{"compound": "CsCl-type LiF", "experiment": "LiF (Fm-3m): volume = 8.17 Å³/atom (diffraction)", "method": "PBEsol", "atomic volume [Å^3/atom]": 8.1}
{"compound": "Sn₂Ge₅Si₅", "space_group": "P1", "method": "r2SCAN", "atomic volume [Å^3/atom]": 23.4}
{"compound": "WO3", "space_group": "P4/nmm", "experiment": "volume = 13.83 Å³/atom (diffraction)", "method": "PBE", "atomic volume [Å^3/atom]": 14.3}
{"compound": "SnSi₃", "space_group": "P3̄m1", "method": "PBE", "atomic volume [Å^3/atom]": 24.0}
{"compound": "MgGdCu₅", "space_group": "Pnma", "method": "PBE+U", "atomic volume [Å^3/atom]": 15.8}
{"compound": "B2 AuMg", "space_group": "Pm3̄m", "experiment": "volume = 17.48 Å³/atom (diffraction)", "method": "PET-MAD-S 1.6 (machine-learned potential)", "atomic volume [Å^3/atom]": 17.6}
{"compound": "HfZr₂TiO₈", "space_group": "I4̄2m", "method": "PBE", "atomic volume [Å^3/atom]": 11.2}
{"compound": "ScCdInO₄", "space_group": "R3m", "system": "+2.4% isotropic strain within the (0001) plane", "method": "AM05", "atomic volume [Å^3/atom]": 14.3}